r²SCAN+rVV10 predicts that the (011) face of Cr2Li2O7 (C2/c, no. 15) (remark: about 0.5 eV less on a face of like energy) has an ionization potential (semilocal DFT) of 8.45 eV and an electron affinity at the semilocal level of 5.81 eV. DFT (r2SCAN) gives the (10-12) face of Nb5Os2W (P3121, no. 152) an E_vac − EF of 3.93 eV. DFT (r2SCAN) predicts that BaSc2RuGe (P4/nmm) has a bulk elastic modulus of 56 GPa. r²SCAN+rVV10 predicts that InKPt (P21/c, no. 14) has a ΔHf of -0.29 eV/atom. DFT (r2SCAN) predicts that I2O18Zn11 (P-3, no. 147) has a ΔHf of -1.14 eV/atom. DFT (r2SCAN) predicts that the (100) face of Mo2TaTe4 (P-1, no. 2) has a surface energy σ of 0.25 J/m². DFT (r2SCAN) predicts that Ca27Po2S25 (Immm, no. 71) has a ΔHf of -2.37 eV/atom. a fit to the RPA's screening (on r²SCAN's bands) gives Mg2Zn9GeF24 (C2/m) a screening wave vector of 1.42 Å⁻¹. DD-r²SCANH with spin-orbit coupling gives AlGeP (P3m1) a calculated band gap of 1.32 eV. DFT (r2SCAN) predicts that AlMnMo2Si2Ti2 (I4/m, no. 87) has a bulk elastic modulus of 169 GPa. DFT (r2SCAN) gives the (0001) face of Al2S3Tl (P-3m1, no. 164) a surface energy σ of 0.03 J/m². DFT (r2SCAN) gives Au3C8Ge3Ta16 (Imm2, no. 44) a mass density of 14.37 g/cm^3, an E_coh of 7.53 eV/atom and an electronic DOS g(EF) of 0.32 per eV per atom. DFT (r2SCAN) gives 2H-CuFeO2 (P63/mmc) a net magnetic moment μ of 0.00 μB per atom. When CuFeO2 (delafossite, rhombohedral, R-3m) is measured, the saturation moment per atom is 1.25 μB (powder, in a saturating field, 8 K, pulsed-field magnetization). DFT (r2SCAN) predicts that the (012) face of B2MgOs (Pnma, no. 62) has an E_vac − EF of 3.93 eV. DFT (r2SCAN) predicts that Sr2CeZrO6 (P21/c) has a net magnetic moment μ of 0.00 μB per atom. DFT (PBEsol) gives LiPTc (P4/nmm, no. 129) a mass density of 4.96 g/cm^3, a signed distance to the hull of all other phases (positive above) of 91 meV atom⁻¹ and an electronic DOS g(EF) of 0.52 per eV per atom. r²SCAN+rVV10 predicts that Sr2MnGeO6 (Fm-3m) has a net magnetic moment μ of 0.00 μB per atom. DFT (r2SCAN) predicts that the (100) face of cubic Laves phase Be2Cu has an E_vac − EF of 4.85 eV. hybrid DFT (HSE06) gives BeGeN2 (Pna21, no. 33) a minimum vertical separation between the two lowest conduction bands near the CBM (HSE06, up to 5 eV) of 1.31 eV. DFT (r2SCAN) predicts that the (100) face of LaO16Sc8Sr3 (Pm, no. 6) has a surface energy σ of 1.20 J/m². DFT (r2SCAN) predicts that Co3GeTa2 (P63/mmc, no. 194) has a volume per atom of 12.9 Å^3/atom. DFT (r2SCAN) predicts that GeW3 (P4/nmm, no. 129) has a volume per atom of 15.5 Å^3/atom. DFT (r2SCAN) gives AlCo2Ni5 (I4/mmm, no. 139) a bulk elastic modulus of 208 GPa. the study of a defect (r²SCAN, against HSE06's band edges) gives interstitial oxygen in CaHf2O7Si (Cmcm, no. 63) an energy of formation of the defect with the Fermi energy at the gap centre, in the growth limit that favours it of 2.73 eV and an interstitial E_f at EF = Eg/2 (elemental chemical potential) of 1.63 eV.